compound & space group & case & theory & remark & result & observed \\
\hline
InPd$_2$BaF & #129 & - & r2SCAN+rVV10 & - & atomic volume 21 Å3/atom & - \\
Mo3SiO8 & P3m1 & - & DFT-r2SCAN & - & atomic volume 10 Å3/atom & - \\
LiSiBO$_4$ & #82 & - & r2SCAN+D4 & - & calculated energy gap 7.5 eV & - \\
Cs2NaBiI6 & I4/m & - & DFT-HSE06 & - & calculated smallest direct gap 3.34 eV & - \\
CuAuF5 & P-1 & - & DFT-PBE & - & heat of formation -1.3 eV atom⁻¹ & - \\
InTaS3I & Cmc21 & - & r2SCAN+rVV10 & the magnetic order is undecided & net magnetic moment μ 0.1 μB per atom & - \\
CrFeO$_3$ & #62 & - & r2SCAN+rVV10 & - & net magnetic moment μ 0.0 μB per atom & - \\
WTc3N4Cl8 & C2 & - & r2SCAN+U+rVV10 & the magnetic order is undecided & largest local moment 0.39 Bohr magnetons; μ_0M_s 0.04 T; min(E$_{non}$-FM) − E$_{FM}$ 0.0 meV per magnetic atom & - \\
molybdenum ditelluride & #157 & - & r2SCAN+D4 & - & atomic volume 26 Å3/atom & MoTe2 (P63/mmc): volume 24.96 Å³/atom (diffraction) \\
Ga$_2$Sm & #191 & - & DFT-r2SCAN & - & atomic volume 22 Å3/atom & volume 21.66 Å³/atom (diffraction) \\
WTa$_3$LaO$_{12}$ & #6 & temperature: 1200 & PET-MAD, by classical dynamics at 300 K & - & linear expansion coefficient α at 300 K from uMLIP molecular dynamics 6.3 10⁻⁶/K & - \\
K3BiBr6 & R3 & - & a fit to the RPA's screening (on r2SCAN's bands) & - & screening parameter 1.13 Å⁻¹ & - \\
PbCaLi & #187 & - & DFT-r2SCAN & - & rigidity modulus 27 GPa; E-modulus 64 GPa & - \\
NaLuF4 & I41/amd & - & DFT-r2SCAN & - & ρ 6.02 g/cm3; energy above the convex hull of competing phases 19 meV per atom; E$_{coh}$ per atom 5.40 eV atom⁻¹ & - \\
AgLiS & #12 & - & DFT-HSE06 & - & calculated energy gap 1.8 eV & - \\
CaRbAs & #129 & - & DFT-r2SCAN & - & high-frequency dielectric constant ε$_∞$ (r2SCAN) 5.20 & - \\